BaAt₂ in P3̄m1 by rev-vdW-DF2 => incompressibility 10 GPa
W₂Ru₅Ni intermetallic in Amm2, under biaxial strain of +2% in the (001) plane, other dimensions fixed by DFT (r2SCAN) => average distance from each atom to its closest neighbor 2.682 Å, distance from nickel to the closest atom in its first coordination shell 2.674 Å, largest Ni–ligand distance in the first coordination shell 2.775 Å
HgMgSeTe in Pmn2₁ by DFT (PBEsol) => v_t (polycrystal) 1.531 km/s, elastic-constant Debye temperature T_D 164.4 K
calcium platinum silver antimonide (Ca₂Pt₄AgSb₃) in P4̄m2 by DFT (PBEsol) (remark: doubtful) => D(E) averaged from about 0.2 eV below to about 0.2 eV above E_F 0.419 states/eV per atom
SrCu2O3 in Cmmm, +1.2% shear strain between [001] and [010] by PBEsol+DMFT => largest screened d-shell local moment in the paramagnetic phase 0.796 Bohr magnetons, maximum short-time (τ = 0) d-shell moment 0.921 Bohr magnetons
BaMgBiTaO₆ in F4̄3m by MACE-MPA-0 (machine-learned potential) (remark: without LO-TO splitting) => maximum zone-center phonon frequency (no LO-TO splitting) 786 1/cm
Eu2H3Cl in P-3m1 by mTASK => magnetization M 2.3 Bohr magnetons per atom
Ti2NbVO8F2 in Cm by AM05 (remark: doubtful: it includes the strain energy of another functional's geometry) => E_f -2.9 eV per atom
γ-GaSe in R3m, at 4.5 GPa by DFT-LDA => computed band gap E_g 0.6 eV; vs expt.: GaSe (R3m) at ambient pressure: band gap 2.1 eV (Photoluminescence)
Sn₄Ge₄SeSTe₆ in P1̄, +1.2% isotropic strain within the (001) plane by DFT (r2SCAN) => E_strained − E_unstrained 2.468 meV per atom, half-trace of the in-plane stress tensor (compression negative) 1.236 GPa
BaLaNiSbO₆ in Cm by DFT (r2SCAN) => maximum site-projected spin moment 1.684 Bohr magnetons
wurtzite AlSb by DFT (r2SCAN) => Hill shear modulus 31.74 GPa, isotropic Young's modulus in the Voigt–Reuss–Hill (VRH) scheme 80.04 GPa, energy difference ΔE with respect to the Pa3̄ phase -126.8 meV per atom, Voigt-Reuss-Hill Poisson ratio ν_VRH 0.261, empirically predicted hardness H_V 4.793 GPa; vs expt.: AlSb (F-43m): Knoop hardness 4 GPa; AlSb (zincblende, F-43m): shear modulus 31.1 GPa (isotropic polycrystal average), Young's modulus 79.4 GPa (isotropic polycrystal average), Poisson's ratio 0.33
Pb3HgSSe3 in Pm by LMBJ => orientationally averaged effective hole mass (harmonic average) 0.458 m₀
CoAgAl intermetallic in P3m1 by PET-OMat-S (machine-learned potential) => E_f 0.1 eV per atom
HfTa₃C₃Si in R3m by DFT (PBEsol) => mean atomic volume 13 Å^3/atom
indium aluminum oxide (InAlO₃) in Pm3̄m by DFT-LDA (remark: doubtful: it includes the strain energy of another functional's geometry) => E_f -2.2 eV per atom